First-principles data

According to r2SCAN+rVV10, Na4Ba3As4 (Immm) has a magnetization M of 0.00 Bohr magnetons per atom. According to DFT (r2SCAN), a neutral Cu monovacancy in Cu4Ag (P4/nmm) (under copper-rich conditions) has a formation energy E_f of 0.82 eV. According to hybrid DFT (HSE06), Pb15CoTe24 (P1) has a calculated smallest direct gap of 1.04 eV. At the DFT (r2SCAN) level, the (102) surface plane of AgCd2GaS4 (I-42m) shows a valence band maximum below the vacuum level of 5.94 eV. According to r2SCAN+U+rVV10, Mn3Ga2O8 (C2/m) has an elastic shear modulus of 66 GPa and a Young modulus of 168 GPa. At the r2SCAN+rVV10 level, Sr2Pr2NiCrO8 (Amm2) shows a splitting between the lowest and next conduction bands at the conduction band minimum of 2.86 eV, a smallest energy separation to the next band among states near the valence band maximum of 0.08 eV, a hole effective mass in the lightest direction of 0.42 mₑ, a magnitude of the exchange splitting of the valence band edge of 0.46 eV and a splitting between the top two valence bands at the VBM of 0.34 eV. According to DFT (r2SCAN), the (11-20) surface plane of Zr2TcAl3 (P6_3/mmc) has a workfunction of 4.13 eV. According to DFT (r2SCAN), Ta8Nb8C6F (P3m1) (without spin polarization) has a theoretical density of 11.36 g/cc, an E_coh of 7.52 eV atom⁻¹ and a DOS(EF) of 0.615 per eV per atom. At the DFT (r2SCAN) level, SmPd5As (P4/mmm) shows an atomic volume of 17.2 Å3/atom. According to r2SCAN+rVV10, Sc3S2 (R-3m) has an elongation of the Wulff polyhedron of 1.18, an equilibrium morphology flatness of 1, a Wulff area fraction of the main facet family of 98 %, a weighted surface energy of the Wulff shape of 0.903 J m⁻², a formation energy ΔEf for a 5 nm crystallite of -1.560 eV atom⁻¹ and a degree of sphericity of the equilibrium crystal habit of 0.81. At the DFT (r2SCAN) level, LaPdP (P6_3/mmc) shows an elastic shear modulus of 48 GPa and a Young modulus of 124 GPa. According to DFT (r2SCAN), Mg2Ag5Sn (Pbam) has an elastic shear modulus of 24 GPa and a Young modulus of 65 GPa. At the DFT (r2SCAN) level, PuFeAl4 (Pmma) shows a theoretical density of 6.61 g/cc, a decomposition energy ΔEd (compound minus competing phases) of 16 meV per atom, an E_coh of 4.07 eV atom⁻¹ and a DOS(EF) of 0.48 per eV per atom. According to DFT (r2SCAN), an interstitial C atom in Ta11V4 (P4_2/mnm) has a single-atom carbon binding energy in the host of 0.53 eV, an effective volume of one added carbon atom of 6.1 Å3 and a M_tot(host cell + one C atom) − M_tot(host cell) of 0.00 Bohr magnetons. According to r2SCAN+U, Sr3LaCo2O8 (Amm2) has a ΔEf of -2.51 eV atom⁻¹. According to RPBE, the (11-20) surface plane of Pd7B3 (P6_3mc) has a surface energy per unit area of 1.23 J m⁻². At the DFT (r2SCAN) level, the (100) surface plane of Zr6As2O (C2/m) shows a surface energy per unit area of 1.78 J m⁻². According to DFT (r2SCAN), the (111) surface plane of YNbN2 (Pnma) has a workfunction of 3.18 eV. At the DFT-PBEsol level, Mo3N2 (R-3m) shows an elastic shear modulus of 166 GPa and a Young modulus of 430 GPa. At the r2SCAN+rVV10 level, a neutral Ag monovacancy in YAg3Te3 (R-3) shows a net magnetic moment of the vacancy supercell relative to the pristine supercell of 0.00 Bohr magnetons. According to r2SCANh, forsterite (Mg2SiO4) (Pnma) has a calculated electronic band gap of 6.62 eV. In the lab, it shows a band gap of 8.8 eV (forsterite). At the r2SCAN+rVV10 level, Pr6P5 (C2/m) shows an atomic volume of 28.2 Å3/atom. At the DFT (r2SCAN) level, NdFe2Ge2 (I4/mmm) (remark: 4f moments left out) shows a magnetization M of 1.07 Bohr magnetons per atom. In the lab, it shows a saturation moment per atom of 0.64 μB (in a saturating field, along c, 2 K, SQUID magnetisation at 55 kOe). At the DFT (r2SCAN) level, the (110) surface plane of TiNiRh2 (P4/mmm) shows a surface energy per unit area of 2.52 J m⁻². At the DFT (r2SCAN) level, KZnAs (P6_3/mmc) (temperature: 300, doping: 20) shows an n-type Nv*K* at 300 K and a carrier density of 10²⁰ cm⁻³ of 1.0, an n-type PF_best/PF_worst at 300 K and the optimal doping for the best axis of 4.6, a complexity factor (p-type, 10²⁰ carriers/cm³, 300 K) of 1.9 and a thermoelectric power factor (PF) anisotropy ratio, best/worst axis, with hole doping optimised for the best axis (T = 300 K) of 36.1. According to DFT (r2SCAN), Ru3Rh (P6_3/mmc) has a bulk modulus K of 327 GPa. At the DFT-PBEsol level, Ni5GeP (P4/mmm) shows a ΔEf of -0.46 eV atom⁻¹. According to r2SCAN+rVV10, wurtzite GaP has an electron effective mass of 0.32 mₑ. In experiments on GaP (F-43m), the electron mass is 0.35 m_e (298 K). According to DFT (r2SCAN), YTi4N5 (R-3m) has a magnetization M of 0.00 Bohr magnetons per atom. At the DFT-PBEsol level, LaCo4B (P6/mmm) shows a ΔEf of -0.22 eV atom⁻¹. At the an optimally tuned hybrid (PBE-based, with a spin-orbit correction) level, RbYZnTe3 (Cmcm) shows a calculated lowest direct band gap minus fundamental band gap from the optimally tuned hybrid of 0.00 eV. According to r2SCAN+rVV10, ZnBe3Te4 (R3m) has a theoretical density of 5.25 g/cc, a decomposition energy ΔEd (compound minus competing phases) of 22 meV per atom and an E_coh of 3.38 eV atom⁻¹.